Simulation summary

We ran PBEsol+SOC on Heusler MnCo2Si (biaxially strained by +2.4% in the (001) plane) and found that its net magnetic moment μ is 1.25 μB/atom. Measurements on unstrained MnCo2Si (Heusler L2_1, Fm-3m) find a saturation moment per atom of 1.25 μB (low temperature magnetometry).

We ran HSE on an atomically thin sheet of vanadium chloride (VCl3) and found that its net magnetic moment μ is 0.50 μB/atom.

When Fe2PtPdNi4 intermetallic (Pmm2) is calculated with WC, the net magnetic moment μ is 1.17 μB/atom.

We ran BEEF-vdW on Ti2CoMg intermetallic (F-43m) (remark: doubtful) and found that its net magnetic moment μ is 0.34 μB/atom.

When calcium rhodium oxide (CaRh2O6) (P-31m) (with the lattice vectors of SrRh2O6) is calculated with GGA-PBEsol, the net magnetic moment μ is 0.24 μB/atom.

We ran HSE on calcium iron silicide (CaFe2Si2) (I4/mmm) (uniaxial strain ∥ [001]: -3%, transverse dimensions constant) and found that its net magnetic moment μ is 0.45 μB/atom.

We ran r²SCAN+rVV10 on manganese germanide (MnGe) (P6/mmm) (magnetic ordering: ferromagnetic) and found that its net magnetic moment μ is 1.09 μB/atom. Experiment gives MnGe (B20, P213) a saturation moment per atom of 0.95 μB (in a saturating field, 5 K, approximate; field-induced technical saturation above about 13 T, helimagnet, magnetization curves).

We ran vdW-DF-C09 on RbIrSbO6 (P312) (+1.8% shear strain between [11-20] and [0001]) and found that its net magnetic moment μ is 0.16 μB/atom.

When Zr2PdMn3Al2 (P3m1) (+1.6% biaxial strain in the (10-10) plane) is calculated with GGA-PBEsol, the net magnetic moment μ is 0.97 μB/atom.

We ran GGA-PBEsol on scandium iron germanide (ScFeGe) (I4/mmm) (magnetic ordering: ferromagnetic) and found that its net magnetic moment μ is 0.07 μB/atom.

We ran HSE on neptunium cobalt germanide (NpCo2Ge2) (I4/mmm) and found that its net magnetic moment μ is 0.71 μB/atom.

We ran GGA-PBEsol on VAu6Zn (P4/mmm) and found that its net magnetic moment μ is 0.00 μB/atom.

We ran rSCAN on MnPdSeS3 (Cm) and found that its net magnetic moment μ is 0.49 μB/atom.

When MnFeCoNi9 (P4mm) is calculated with WC, the net magnetic moment μ is 1.14 μB/atom.

We ran r²SCAN on FePdNi6 (P-6m2) and found that its net magnetic moment μ is 0.99 μB/atom.

When lead ruthenium tantalum oxide (Pb2RuTaO6) (P4/mmm) is calculated with GGA-PBEsol, the net magnetic moment μ is 0.09 μB/atom.